Q: What does PBEsol give for Sc3P2Bi (space group P63/mmc)?
A: The volume per atom is 20 Å³/atom.

Q: What does r2SCAN give for HfSi2O6 (space group C222, orthorhombic) (at 20 GPa)?
A: The volume per atom is 10 Å³/atom.

Task: estimate the PET-MAD-S 1.6 (machine-learned potential) result for B31 RhGe.
Answer: volume per atom 15 Å³/atom
Experimentally, it has a volume of 15.01 Å³/atom (diffraction).

Q: What does r2SCAN give for Y2Ni3ZnGe4 (space group P-4m2, tetragonal) (at 8 GPa)?
A: The volume per atom is 15 Å³/atom.

Task: estimate the rev-vdW-DF2 result for Mo3TaSe4Te4 (space group Pm, monoclinic).
Answer: volume per atom 23 Å³/atom

Q: What does PBEsol give for Au8InSn2 (space group C2/m, monoclinic)?
A: The volume per atom is 19 Å³/atom.

Task: estimate the PBEsol result for CuAlSe2 (space group P42/m).
Answer: volume per atom 25 Å³/atom
As measured, CuAlSe2 (I-42d) has a volume of 21.54 Å³/atom (diffraction).

Task: estimate the PBEsol result for MgHf2O5 (space group Cmcm, orthorhombic).
Answer: volume per atom 13 Å³/atom